Calculated properties

cubic strontium hafnate, ε_[110] = +1.6%, uniaxial by HSE06@PBE -> theoretical lowest direct band-gap energy E_dir 5.733 eV; vs expt.: SrHfO3 (Pnma): band gap = 6.1 eV (film, spectroscopic ellipsometry)
KAgPdBr4 (No. 47) by LDA -> theoretical lowest direct band-gap energy E_dir 0.536 eV
low-cristobalite gallium phosphate, [010] axis strained by +1.6%, remaining dimensions unchanged by PBE -> theoretical lowest direct band-gap energy E_dir 4.582 eV; vs expt.: unstrained GaPO4 (P3121): band gap = 7.1 eV
GaAlPSb (Pmm2) by r2SCAN -> theoretical lowest direct band-gap energy E_dir 0.655 eV
cubic silver oxide (No. 224) by HSEsol -> theoretical lowest direct band-gap energy E_dir 1.173 eV; vs expt.: band gap = 1.2 eV (300 K)
RbBr (Pm-3m) by GW (G0W0 from PBE) -> theoretical lowest direct band-gap energy E_dir 7.044 eV; vs expt.: RbBr (Fm-3m): band gap = 7.7 eV (single crystal)
WMoS4 (P-6m2), +2% uniaxial strain along [1-100], other dimensions held by PBE+D3(BJ) -> theoretical lowest direct band-gap energy E_dir 1.435 eV; vs expt.: unstrained Mo0.5W0.5S2 (alloy, 2H, P63/mmc): smallest direct gap = 1.94 eV (80 K, reflectance spectroscopy)
fergusonite LaNbO4 (C2/c), +3% biaxial strain in the (001) plane, other dimensions held by PBEsol -> theoretical lowest direct band-gap energy E_dir 3.823 eV; vs expt.: LaNbO4 (C2/c): optical gap = 4.35 eV (from a fit that allows for excitons, at an unstated temperature, by diffuse reflectance, on a powder)
Ba2ZrSnO6 (P4/mmm), -1% uniaxial strain along [110] by revTPSS -> theoretical lowest direct band-gap energy E_dir 3.942 eV; vs expt.: unstrained BaZr0.5Sn0.5O3 (alloy, Pm-3m): band gap = 4.2 eV (UV-vis diffuse reflectance at room temperature)
Mg2TiGeO6 (R3) by AM05 -> theoretical lowest direct band-gap energy E_dir 3.220 eV
CsBrF6 (cesium hexafluorobromate) (No. 148) by GW (G0W0 from PBEsol) -> theoretical lowest direct band-gap energy E_dir 7.084 eV
Sn5S4Se6 (No. 164) by r2SCAN -> theoretical lowest direct band-gap energy E_dir 1.047 eV
fluorite-type tin dioxide (No. 225) by rSCAN -> theoretical lowest direct band-gap energy E_dir 2.209 eV; vs expt.: SnO2 (rutile, P42/mnm): band gap = 3.5 eV
HfZrO4 (Pc), +1.6% biaxial strain in the (001) plane by r2SCAN -> theoretical lowest direct band-gap energy E_dir 4.574 eV
Ga5PAs4 (No. 160) by PBE -> theoretical lowest direct band-gap energy E_dir 0.679 eV; vs expt.: GaP0.2As0.8 (alloy, F-43m): band gap = 1.65 eV (300 K, direct, electroreflectance)
InAlP2 (No. 160), ε_[11-20] = -2.4%, uniaxial by HSE03 -> theoretical lowest direct band-gap energy E_dir 1.964 eV; vs expt.: Al0.5In0.5P (alloy, F-43m): smallest direct gap = 2.69 eV (film, 5 K)